Calculated properties

## CdZn5O6 [Cm], +2.4% biaxial strain in the (100) plane
AM05 results
hole mass (harmonic mean over directions): 0.351 m_e
energy relative to the unstrained cell: 7.099 meV/atom
mean in-plane stress, positive in tension: 3.776 GPa

## Fe2 Ni1 Ru1 [P4/mmm], keeping the Fe2CoNi lattice
DFT-PBE results
mean distance to the nearest neighbour: 2.452 Å
mean distance from the Ru site to its 14 nearest neighbours: 2.675 Å

## Al1 O3 Y1 [R32], 8 GPa
MACE-MPA-0 (machine-learned potential) results
volume: 11.2 Å³/atom
experiment: Al1 O3 Y1 (P63/mmc) at ambient pressure: volume = 12.34 Å³/atom (diffraction)

## Ge1 Mg1 N2 [R3m]
DFT-PBE results
remark: doubtful: the gap is so narrow that the bands may be inverted
hole mass (harmonic mean over directions): 0.363 m_e